LuPdIn (P-62m): calculated and measured properties

### Lattice constant c
| source | value | notes |
|---|---|---|
| r2SCAN | 3.713 Å | calculated |
| lab | 3.684 Å | Fe2P type |
| lab | 3.692 Å | room-temperature powder XRD |

### Lattice constant a
| source | value | notes |
|---|---|---|
| r2SCAN | 7.627 Å | calculated |
| lab | 7.629 Å | Fe2P type |
| lab | 7.62 Å | room-temperature powder XRD |